With HSE06@PBE, we obtain for alpha-Ga₂O₃ (at 15 gigapascals) a calculated smallest direct gap of 5.328 eV. Experimentally, Ga2O3 (α (corundum), R-3c) at ambient pressure has a smallest direct gap of 5.3 eV.
Calculations on SnAgCoMn (space group No. 216) (under uniaxial strain of -0.8% in the [111] direction) with WC yield a net magnetic moment of 1.04 μB per atom.
Calculations on HgCd₃S₃Se (space group No. 156) with SevenNet-0 (machine-learned potential) yield a volume of 27.3 Å³ per atom.
With DFT (PBEsol), we obtain for In₃P₂Sb (space group No. 119) (with the lattice vectors of In₃As₂Sb) (remark: without LO-TO splitting) a highest zone-center phonon frequency of 275 cm⁻¹. As measured, In3P2Sb (alloy, F-43m) has a highest zone-centre phonon of 295 cm⁻¹ (film, room-temperature Raman scattering).
With PBE+D3(BJ), we obtain for Pt₄TaS₁₀ (space group No. 12) ((100) plane strained biaxially by -1%) (remark: doubtful) a density of states within about 0.4 eV of the Fermi level of 0.260 states/eV per atom.
With DFT (PBEsol), we obtain for CdMgSeTe (space group No. 25) a volume of 30.3 Å³ per atom.
With r2SCAN meta-GGA, we obtain for TaYO₄ (space group No. 115) a volume of 11.4 Å³ per atom. Experimentally, TaYO4 (P2/c) has a volume of 12.25 Å³/atom (diffraction).
With DFT (PBEsol), we obtain for SnGe₉ (space group No. 44) (under uniaxial strain of +0.75% in the [100] direction) a density of states within about 0.2 eV of the Fermi level of 0.030 states/eV per atom, an energy relative to the unstrained cell of 0.402 meV/atom and a uniaxial stress, positive in tension of 0.761 GPa.
Calculations on ZrHf₂Se₆ (space group No. 162) (at 3 gigapascals) with r²SCAN+rVV10 yield a lowest optical phonon at the zone centre (negative if imaginary) of 61.89 cm⁻¹.
With DFT (PBE), we obtain for Ba3Cd2As4 (space group C2/m) a shortest distance from Ba to its first shell of neighbours of 3.308 Å and a longest distance from Ba to its first shell of neighbours of 4.063 Å.
With DFT (PBEsol), we obtain for Pt₃Fe₅ (space group No. 65) a density of states within about 0.2 eV of the Fermi level of 0.891 states/eV per atom, a spin polarisation near the Fermi level of -55.06 % and a largest spin moment on one atom of 2.974 μB.
With PBEsol+U, we obtain for Al₂Au₂BaK (space group No. 8) a calculated band gap of 0.00 eV.
With DFT (PBEsol), we obtain for Ga₂RuMn (space group No. 123) a lattice constant a of 2.988 Å, a lattice constant c of 5.907 Å, a density of 9.302 g/cm³ and a mean distance to the nearest neighbour of 2.569 Å.
Calculations on MnGeSb₂TeSe₄ (space group No. 8) with r2SCAN meta-GGA yield a formation energy of -0.30 eV per atom.
With r2SCAN meta-GGA, we obtain for B1 TiC a volume of 10.2 Å³ per atom. Measurements on it find a volume of 10.13 Å³/atom (diffraction).
Calculations on magnesite (MgCO₃) (space group No. 167) ((0001) plane strained biaxially by +1%) with DFT (PBE) yield an energy relative to the unstrained cell of 1.390 meV/atom and a mean in-plane stress, positive in tension of 2.636 GPa.